DFT results

We ran PW91 on tetragonal intermetallic TaCoCuAl in P4mm and found that its density of states within about 0.2 eV of the Fermi level is 0.608 states/eV per atom, its mean Fermi velocity is 3.632 10⁵ m/s, its Drude plasma energy (mean over directions) is 4.592 eV, its Drude plasma energy (in the basal plane) is 5.205 eV, its Drude plasma energy (along c) is 3.013 eV and its resistivity times mean free path, ρλ (mean over directions) is 11.57 10⁻¹⁶ Ω m². When rock-salt HfC in Fm-3m is calculated with MACE-MPA-0 (machine-learned potential), the volume is 13 Å³ per atom. When rutile GeO2 (biaxially strained by +1.5% in the (001) plane) is calculated with rigid-ion Morse (force field), the energy relative to the unstrained cell is 6.231 meV/atom and the mean in-plane stress, positive in tension is 6.814 GPa. When cubic intermetallic Li2MgIn in Fm-3m is calculated with DFT-PBEsol, the elastic constant C44 is 44.11 GPa and the Poisson's ratio (Hill average) is 0.213. When InGaN2 in P3m1 (+2.4% biaxial strain in the (0001) plane, other dimensions held) is calculated with DFT-PBEsol (remark: doubtful: the gap is so narrow that the bands may be inverted), the electron effective mass is 0.03 electron masses. We ran DFT-PBEsol on hexagonal close-packed Rb and found that its lowest optical phonon at the zone centre (negative if imaginary) is 20.11 cm⁻¹. When cubic Nb in Im-3m is calculated with DFT (r2SCAN), the volume is 18 Å³ per atom. In experiments on Nb (Im-3m), the volume is 18.07 Å³/atom (diffraction). We ran LAK on trigonal strontium gallium tin hydride SrGaSnH in P3m1 (in the SrGaGeH lattice) and found that its electron effective mass is 0.33 electron masses.